Calculated properties

r2SCAN gives LiReO3 (P2/c, no. 13) a site magnetic moment (max.) of 0.30 μB, a μ_0M of 0.00 T and a FM stabilisation energy against the most favourable competing order of -7 meV per magnetic atom. HSEsol predicts that Ag16PbMg8Si7Se32 (P-42m) has an average volume per atom of 24.8 Å³ per atom. r2SCAN gives Sc4Ir3Hg2 (R-3m, no. 166) an E_form of -0.73 eV/atom. r2SCAN gives InTa6C3Se6 (P31m, no. 157) a net magnetic moment μ of 0.00 Bohr magnetons per atom. r2SCAN gives HoAl3 (P63/mmc, no. 194) an average volume per atom of 19.2 Å³ per atom. Experiment gives HoAl3 (R-3m) a volume of 18.98 Å³/atom (diffraction). r2SCAN+rVV10 gives Hf12HgTl2Pb4B6Bi3 (Pmm2, no. 25) a density ρ of 12.32 g cm⁻³, an energy above the lowest-energy combination of other phases of 10 meV per atom, a cohesive energy E_c of 5.63 eV/atom and a N(E_F) of 0.30 per eV per atom. r2SCAN gives the (2-1-11) face of YAgScGaO5 (P31m, no. 157) a surface energy per unit area of 1.32 J/m^2. r2SCAN predicts that the (010) face of SrCa(SO4)2 (Pmmn, no. 59) has a surface energy per unit area of 0.37 J/m^2. r2SCAN+rVV10 predicts that (NH4)2Cd(NH3)2(C2O4)Cl2 (P2/c, no. 13) has a shear modulus of elasticity of 11 GPa and a Young's modulus (Y) of 30 GPa. r2SCAN predicts that Fe3Pd (P4/nmm, no. 129) has a density ρ of 8.95 g cm⁻³, an energy above the lowest-energy combination of other phases of -9 meV per atom, a cohesive energy E_c of 4.59 eV/atom and a N(E_F) of 0.57 per eV per atom. r2SCAN (on a learned potential's structures, which DFT didn't relax again where its forces were small, with any size correction from that potential's own relaxations) gives SrNbF6 (R-3m, no. 166) a fluorine vacancy migration energy for three-dimensional diffusion of 0.28 eV. r2SCAN+rVV10 gives beta-antimony tetroxide a density ρ of 6.72 g cm⁻³, an energy above the lowest-energy combination of other phases of -92 meV per atom and a cohesive energy E_c of 4.40 eV/atom. In experiments on SbO2 (phase not stated), the density is 6.64 g/cm³ (artificial, from specific gravity) and the cohesive energy is 4.1853 eV per atom (0 K).